crystal & space group & case & observed & theory & remark & result \\
\hline
RbNaO$_8$Cl$_2$ & R3m & - & - & PBE+D3(BJ) & doubtful & harmonic mean of the directional hole effective masses 3.032 m0 \\
Hf$_2$VRh & P4/mmm & - & - & PBEsol & - & mean density of states in a window of roughly ±0.2 eV centred on E$_F$ 1.050 states/eV per atom; mean carrier speed at the Fermi energy 3.218 10⁵ m/s \\
HgCu$_7$S$_6$Te$_2$ & P3m1 & - & - & SevenNet-0 (machine-learned potential) & - & bulk elastic modulus 72 GPa \\
ScTaO$_4$ & Cmmm & biaxially strained by +0.8% in the (001) plane & - & LDA & - & calculated direct band gap 2.392 eV \\
SrCaZrTiO$_6$ & I$\bar{4}$ & -1% [100] uniaxial strain & - & PET-MAD-S 1.6+D3(BJ) (machine-learned potential) & - & E$_{strained}$ − E$_{unstrained}$ 0.837 meV per atom; stress along the uniaxial loading direction (positive for tension) -2.186 GPa \\
HfZrGe$_2$O$_8$ & C222 & - & - & PBE & - & density 5.894 g cm⁻³; ⟨d$_{NN}$⟩ 1.951 Å; lattice constant a 5.455 Å; unit cell dimension b 10.28 Å; lattice constant c 5.455 Å; mean bond length between the Ge site and its 6 nearest neighbours 1.949 Å \\
SrSn3O4 & Cm & - & - & rev-vdW-DF2 & - & harmonic mean of the directional hole effective masses 1.169 m0 \\
Ba$_2$PCl & R$\bar{3}$m & +0.8% [11$\bar{2}$0] uniaxial strain & unstrained Ba2PCl (R-3m): volume = 35.15 Å³/atom (diffraction) & revPBE+D3(BJ) & - & mean atomic volume 35 Å3/atom \\
GeBiSbTe4 & - & sheet, -1% biaxial strain in its plane & - & PBE & - & E$_{strained}$ − E$_{unstrained}$ 1.508 meV per atom; avg. in-plane σ$_{2D}$ (tension > 0) -1.070 N/m \\
In5GaSbBi5 & Pmm2 & +1% uniaxial strain along [010] & - & PBE+D3(BJ) & - & mean atomic volume 29 Å3/atom \\
wurtzite AlSb & - & biaxially strained by +2.25% in the (0001) plane, cell otherwise fixed & unstrained AlSb (F-43m): highest zone-centre phonon = 319 cm⁻¹ (infrared reststrahlen reflectivity) & LDA & without LO-TO splitting & highest-frequency Γ mode without LO–TO splitting 311 cm⁻¹ \\
beta-Co & - & - & Young's modulus = 199.7 GPa (β (fcc), 298 K), C11 = 225 GPa (298 K), C12 = 160 GPa (298 K), C44 = 92 GPa (298 K), Poisson's ratio = 0.337 (β (fcc), 298 K); Co (P63/mmc): shear modulus = 76.5 GPa & SevenNet-l3i5 (machine-learned potential) & - & G$_{VRH}$ 63.01 GPa; Young's modulus (Voigt–Reuss–Hill average) 156.1 GPa; elastic stiffness c11 131.8 GPa; elastic stiffness c12 83.21 GPa; elastic stiffness c44 116.8 GPa; ν (Hill average) 0.238 \\
Mn2Fe2CoNi3 & P4mm & at 5 GPa & - & WC & doubtful & magnetization M 0.9 Bohr magnetons per atom \\
Sn$_6$P$_3$I$_2$Cl & C2/m & at 0.5 GPa & - & PBE & - & mean density of states in a window of roughly ±0.4 eV centred on E$_F$ 0.144 states/eV per atom \\
Mo$_3$VS$_8$ & Imm2 & - & - & r2SCAN+D3(BJ) & - & mean density of states in a window of roughly ±0.4 eV centred on E$_F$ 0.226 states/eV per atom \\
PtNi$_3$Si$_4$ & Pm & biaxially strained by -1% in the (100) plane & - & PBE & - & maximum distance from Ni to its first-shell neighbors 2.775 Å; strain perpendicular to the (100) plane 0.843 % \\
W$_2$MoReS$_8$ & P3m1 & biaxially strained by -2.4% in the (0001) plane, cell otherwise fixed & - & PBE+D3(BJ) & - & ⟨d$_{NN}$⟩ 2.392 Å; shortest Mo nearest-neighbour distance 2.383 Å; maximum distance from Mo to its first-shell neighbors 2.384 Å \\
Hf$_2$ZrTiSi$_4$ & Pmm2 & - & - & RPBE & - & calculated E$_g$ 0.0 eV \\
YTiGe & P4/nmm & biaxially strained by -1.2% in the (001) plane & - & MACE-MPA-0 (machine-learned potential) & - & E$_{strained}$ − E$_{unstrained}$ 3.348 meV per atom; average in-plane stress (tensile positive) -2.159 GPa \\
K3SI & R3 & - & - & r2SCAN+D4 & - & harmonic mean of the directional hole effective masses 1.718 m0; G$_{VRH}$ 5.46 GPa; Young's modulus (Voigt–Reuss–Hill average) 14.25 GPa; elastic stiffness c11 18.97 GPa; elastic stiffness c12 8.32 GPa \\
PtAgCu4 & Pm & - & - & LDA & doubtful: it includes the strain energy of another functional's geometry & E$_{form}$ 0.0 eV per atom \\
GaAl$_2$Sb$_3$ & P3m1 & - & - & r2SCANh & - & calculated E$_g$ 1.2 eV \\
Hf$_2$RuNiSi$_2$ & R$\bar{3}$m & - & - & PBE & doubtful: it includes the strain energy of another functional's geometry & E$_{form}$ -0.3 eV per atom \\
Mg$_6$CdZnO$_8$ & P2/m & biaxially strained by +1.5% in the (010) plane & - & r2SCAN & - & lattice constant a 5.318 Å; unit cell dimension b 2.995 Å; lattice constant c 10.24 Å; density 4.666 g cm⁻³; ⟨d$_{NN}$⟩ 2.118 Å; shortest Cd nearest-neighbour distance 2.293 Å \\
Sb2Te3 & R-3m & at 3 GPa & - & PBE+D3(BJ) & - & relative volume variation -5.832 % \\
BaSrHf2O6 & P4/mmm & - & - & r2SCAN & - & m$_e$* 0.47 m0 \\
Pd & - & - & shear modulus = 44 GPa (fcc), Young's modulus = 113 GPa (polycrystal, 291 K, cast, static or longitudinal vibrations), C11 = 234.1 GPa, C12 = 173 GPa (fcc), C44 = 71 GPa (single crystal), Poisson's ratio = 0.393 (polycrystal, 291 K, cast) & CHGNet 0.3.0 (machine-learned potential) & - & G$_{VRH}$ 30.60 GPa; Young's modulus (Voigt–Reuss–Hill average) 86.33 GPa; elastic stiffness c11 182.9 GPa; elastic stiffness c12 150.3 GPa; elastic stiffness c44 46.56 GPa; ν (Hill average) 0.411 \\
Sc$_2$GaAlO$_6$ & R3 & - & - & r2SCAN & doubtful: it includes the strain energy of another functional's geometry & E$_{form}$ -3.3 eV per atom \\
TaRuCo$_2$ & P4/mmm & [001], [110] shear strain component = +4.5% & - & PET-OMat-S (machine-learned potential) & - & E$_{strained}$ − E$_{unstrained}$ 12.97 meV per atom; shearing stress 7.061 GPa \\
MoTiTe$_4$ & P4/mmm & biaxially strained by +0.75% in the (001) plane & - & PBEsol & - & strain perpendicular to the (001) plane -1.013 % \\
Ti$_7$NiSi$_8$ & Pm & biaxially strained by +2.4% in the (001) plane & - & PBEsol & - & mean density of states in a window of roughly ±0.4 eV centred on E$_F$ 0.619 states/eV per atom; E$_{strained}$ − E$_{unstrained}$ 11.68 meV per atom; average in-plane stress (tensile positive) 5.243 GPa \\
Al$_3$NP$_2$ & C222 & - & - & PBE+D3 & doubtful: it includes the strain energy of another functional's geometry & E$_{form}$ -0.8 eV per atom \\